DFT results

Within HSE06@PBE, rhombohedral GeSi$_3$ in R3m, No. 160 is found to have a calculated smallest direct gap of 1.658 eV.
Within rev-vdW-DF2, a slab cut parallel to the (11$\bar{2}$0) plane of germanium telluride (approximately 8 Å thick, with Cd on the outermost Ge sites) is found to have a calculated smallest direct gap of 0.865 eV.
brookite TiO2 in Pbca was studied in DFT-r2SCAN, where its calculated smallest direct gap equals 2.766 eV. Experiment gives TiO2 (Pbca) a band gap of 3.1 eV (brookite).
Within HSE06@PBE, monoclinic Ga$_3$In$_2$As$_5$ in C2, No. 5 is found to have a calculated smallest direct gap of 0.729 eV. Experimentally, Ga0.6In0.4As (alloy, F-43m) has a band gap of 0.9 eV (polycrystal, direct, n-type, extrapolated to 0 K, optical absorption).
Within DFT-PBE, vacancy-ordered double perovskite cesium tellurium chloride in Fm$\bar{3}$m, No. 225 is found to have a calculated smallest direct gap of 2.886 eV.
The (010) surface of Ta2O5 in Cmmm (19.5 Å film) was studied in LAK, where its calculated smallest direct gap equals 2.465 eV. Measurements on bulk Ta2O5 (Amm2) find a band gap of 4.0 eV (powder, diffuse reflectance).
trigonal AlGaInP$_3$ in P3m1, No. 156 was studied in DFT (LDA), where its calculated smallest direct gap equals 1.003 eV.
Within PBE+D3(BJ), a sheet of epsilon-InSe in P-6m2 (1 layer) is found to have a calculated smallest direct gap of 1.710 eV. When InSe (P-6m2) is measured, the optical gap is 1.9 eV (film, 2 layers, 300 K, photoluminescence).
A sheet of Bi3SbSe3Te3 in Pm (1 layer) was studied in DFT-HSE06, where its calculated smallest direct gap equals 1.262 eV.
The (11-20) surface of Hg3SeTe2 in P3m1 (9.0 Å film) was studied in DFT (LDA), where its calculated smallest direct gap equals 0.870 eV.
Within PBE0@PBE, thortveitite-type cadmium pyroarsenate(110) (film thickness 5.6 Å) is found to have a calculated smallest direct gap of 4.596 eV.
monoclinic Bi$_3$SbTe$_6$ in Cm, No. 8 was studied in PBE+D3(BJ), where its calculated smallest direct gap equals 0.160 eV.
cubic boron arsenide(110) in F$\bar{4}$3m, No. 216 (film thickness 15.3 Å) was studied in HSE06@PBE, where its calculated smallest direct gap equals 2.297 eV. Experimentally, bulk BAs (F-43m) has a smallest direct gap of 4.12 eV (298 K, ellipsometry).
CuPt-ordered AlInP$_2$(11$\bar{2}$0) in R3m, No. 160 (film thickness 8.0 Å) was studied in PBE0@PBE, where its calculated smallest direct gap equals 3.123 eV. Experiment gives Al0.5In0.5P (alloy, F-43m) a smallest direct gap of 2.69 eV (film, 5 K).
Within HSE06@PBE, the (010) surface of InAl2P3 in Imm2 (12.0 Å film) is found to have a calculated smallest direct gap of 2.474 eV.
Within DFT-r2SCAN, rhombohedral cadmium metagermanate(11$\bar{2}$0) in R$\bar{3}$c, No. 167 (film thickness 5.3 Å) is found to have a calculated smallest direct gap of 1.725 eV.
Within DFT (LDA), an isolated sheet of hexagonal aluminum nitride in P$\bar{6}$m2, No. 187 (2L) is found to have a calculated smallest direct gap of 3.206 eV. In experiments on AlN (F-43m), the smallest direct gap is 5.93 eV (film, spectroscopic ellipsometry).
PbCl2-type barium chloride(010) (film thickness 9.3 Å) was studied in PBE0@PBE, where its calculated smallest direct gap equals 7.074 eV.
An isolated sheet of hexagonal tungsten dioxide in P6$_3$/mmc, No. 194 (1L) was studied in DFT (LDA), where its calculated smallest direct gap equals 1.873 eV.
beta-tin nitride was studied in DFT-HSE06, where its calculated smallest direct gap equals 1.188 eV. As measured, Sn3N4 (γ, spinel, Fd-3m) has a band gap of 1.55 eV.
Within DFT-PBEsol, trigonal Cd$_3$MgSe$_2$Te$_2$(11$\bar{2}$0) in P3m1, No. 156 (film thickness 11.3 Å) is found to have a calculated smallest direct gap of 1.365 eV.
A slab cut parallel to the (10$\bar{1}$0) plane of zinc telluride (thickness t ≈ 11 Å) was studied in DFT-PBE, where its calculated smallest direct gap equals 1.739 eV.
monoclinic Sc$_2$YLaO$_6$(010) in Cm, No. 8 (film thickness 5.1 Å) was studied in DFT (LDA), where its calculated smallest direct gap equals 2.920 eV.
Within DFT-PBEsol, rhombohedral Ga$_4$P$_2$AsSb(11$\bar{2}$0) in R3m, No. 160 (film thickness 4.0 Å) is found to have a calculated smallest direct gap of 1.670 eV.